First-principles data

lithium antimonide (Li₃Sb) (Fm-3m) (on the lattice of Li3Bi) was studied in DFT (LDA) (remark: without LO-TO splitting), where its highest optical phonon frequency at Γ equals 321 1/cm.
Within DFT-PBE, CuInAl₄S₈ (R3m) (-1.5% biaxial strain in the (11-20) plane) is found to have a V/N of 19 Å³ per atom.
Within DFT-r2SCAN, PdCd₃ (Pm-3m) (on the lattice of PdAu3) (remark: doubtful) is found to have an electronic density of states near the Fermi level (within about 0.2 eV) of 0.281 states/eV per atom.
rock-salt LiCl (Fm-3m) was studied in HSE06@PBE, where its calculated lowest direct band-gap energy E_dir equals 7.764 eV. Measurements on it find an optical gap of 8.6 eV (lowest absorption peak).
Within DFT-PBE, ScSnInC₂ (P-4m2) is found to have a crystallographic density Dx of 4.806 g cm⁻³, a nearest-neighbor distance averaged over all atoms of 2.426 Å, a lattice parameter a of 4.126 Å and an average nearest-neighbor distance at the 4-coordinate Sn site of 2.309 Å.
ordered GaAs₀.₈₇₅P₀.₁₂₅ (P3m1) (-1.6% biaxial strain in the (0001) plane) was studied in DFT (LDA), where its calculated bandgap equals 0.7 eV.
Within DFT-PBE, Na₂HCl (R-3m) is found to have a ΔEf of -1.0 eV per atom.
Within PW91, ordered Ga₀.₃₇₅Al₀.₆₂₅As (P3m1) (P3m1 order with 25% unlike pairs) (remark: doubtful: it includes the strain energy of another functional's geometry) is found to have a ΔEf of -0.5 eV per atom.
In4P2AsSb (R3m) (+1.6% biaxial strain in the (0001) plane) was studied in GFN1-xTB (tight binding), where its strain energy Es equals 4.081 meV atom⁻¹ and its average in-plane stress (σxx + σyy)/2 (tensile > 0) equals 1.407 GPa.
Mn₂PBr (R3m) was studied in DFT-PBEsol (remark: not the ground state), where its net spin moment equals 2.2 μ_B/atom.
Within DFT-PBE, MnFeAs (P4/nmm) (+1.5% uniaxial strain along [110]) is found to have a net spin moment of 0.0 μ_B/atom.
ordered KTa₀.₅Nb₀.₅O₃ (C2) was studied in MACE-MPA-0 (machine-learned potential), where its ΔEf equals -2.6 eV per atom.